Calculated properties

Compound, Space group, Case, Theory, V/N [Å3/atom], lab value
Cd2AsSe4F, "P1, no. 1", -, r2SCAN+rVV10, 25, -
BaSiN2, "Cmce, no. 64", -, DFT (r2SCAN), 15, "volume = 15.09 Å³/atom (150 K, diffraction)"
Mo3PtP5, "Pnma, no. 62", no spin, r2SCAN+rVV10, 16, -
Sr3SnOS4, "P6_3/mmc, no. 194", -, DFT (r2SCAN), 25, -